MACE-MPA-0+D3(BJ) (machine-learned potential) gives antifluorite dilithium oxide (+1.6% biaxial strain in the (111) plane) an atomic volume of 8.1 Å³ per atom. As measured, unstrained Li2O (Fm-3m) has a volume of 8.23 Å³/atom (diffraction). CHGNet 0.3.0 (machine-learned potential) gives ZnP2O6 (Cc) an atomic volume of 14.0 Å³ per atom. When it is measured, the volume is 13.17 Å³/atom (293 K, diffraction). MACE-MPA-0 (machine-learned potential) gives tetragonal ZnGeSi₂N₄ (I4̄) (-1% uniaxial strain along [001]) an atomic volume of 11.5 Å³ per atom. PBEsol predicts that NaScTe2 (I4/mcm) has an atomic volume of 29.8 Å³ per atom.